Compound  Space group  System  Theory  Atomic volume [A^3/atom]  experimental value
ZrSiC2  Pm  -  DFT (PBE)  13  -
AlF3  Pm-3m  -2% biaxial strain in the (001) plane  DFT-LDA  11  unstrained AlF3 (R-3c): volume = 10.92 Å³/atom (diffraction)
hexagonal MgSc2SiO6  #187  -  MACE-MPA-0+D3(BJ) (machine-learned potential)  11  -
zinc-blende BP  #216  [110] axis strained uniaxially by -3%  DFT (PBE)  11  unstrained BP (F-43m): volume = 11.68 Å³/atom (diffraction)
orthorhombic W3O5Se4  #38  -  rev-vdW-DF2  22  -
orthorhombic ordered Ge0.25Si0.75O2  #65  -  MACE-MPA-0 (machine-learned potential)  8  -
rhombohedral GeSb2Te4  #166  -  DFT (PBEsol)  29  -
orthorhombic Zr4TaNbMo2N8  #42  +1% (001) biaxial strain  PET-MAD-S 1.6 (machine-learned potential)  11  -